Simulation summary

Formula	Space group	Case	Theory	Remark	V/N [Å³ per atom]	measured
Pt2CoPdNi4Si4	Fmm2, No. 42	-	DFT-r2SCAN	-	12	-
Ti3GaN2	P6_3/mmc, No. 194	pressure: 5 GPa	MACE-MPA-0 (machine-learned potential)	-	12	-
Y4Zn3In	R-3m	-	DFT-PBEsol	-	23	-
V2CAs2	R-3m, No. 166	-	rev-vdW-DF2	-	15	-
Ir2PdSi2	P4/mbm, No. 127	-	DFT-PBEsol	-	14	-
Mg2HgZn2Te5	I-4m2, No. 119	-	PET-MAD-S 1.6 (machine-learned potential)	-	32	-
LaPdSn2	Pnma, No. 62	-	DFT-r2SCAN	-	25	-
KInS2	C2, No. 5	-	PET-MAD-S 1.6 (machine-learned potential)	-	35	KInS2 (C2/c): volume 27.91 Å³/atom (diffraction)
rock-salt ZnTe	Fm-3m	-	DFT-r2SCAN	-	23	ZnTe (F-43m): volume 28.08 Å³/atom (diffraction)
Pt2AuCu2Pd3	C2/m	+1.2% uniaxial strain along [010]	DFT-PBEsol	-	14	-
Cr3Ge	Fm-3m, No. 225	-1% isotropic strain within the (111) plane	DFT (LDA)	doubtful	11	-
ordered Hf0.75Zr0.25Ru	Fmmm, No. 69	-	PET-OMAD-S (machine-learned potential)	-	17	-
CaIrInSn	Cmc2_1, No. 36	pressure: 2 GPa	HISS	-	22	-
SnPt4S7Se3	P3m1, No. 156	-	r²SCAN+rVV10	-	20	-
KSeO4	P-1	+0.75% uniaxial strain along [100]	DFT-r2SCAN	-	17	-
titanium(IV) oxide	P6_222, No. 180	initialized in the P6222 phase	GFN1-xTB (tight binding)	-	17	TiO2 (P42/mnm): volume 10.38 Å³/atom (diffraction)
FeCu3Ni3	I4mm, No. 107	-	DFT-PBEsol	-	11	-
CuCo3Ni2	Amm2	-	DFT-r2SCAN	-	11	-
BaMgSeSO8	R3, No. 146	pressure: 10 GPa	DFT-PBEsol	-	11	-
ordered Al0.8Ga0.2As	I-4, No. 82	-	PET-OMat-S (machine-learned potential)	-	24	-
C10H8I2N2Pt	C2/c, No. 15	pressure: 0.5 GPa	rVV10	-	12	C10H8I2N2Pt (C2/c) at ambient pressure: volume 13.24 Å³/atom (295 K, diffraction)
Cs2PdHgBr6	I4/mmm, No. 139	-	DFT-PBEsol	-	33	-
fcc Rn	-	-	r²SCAN+D3(BJ)	doubtful: two programs disagree under rVV10	66	-
AuCd-type MoPt	-	-1% uniaxial strain parallel to [100]	MS0	-	15	-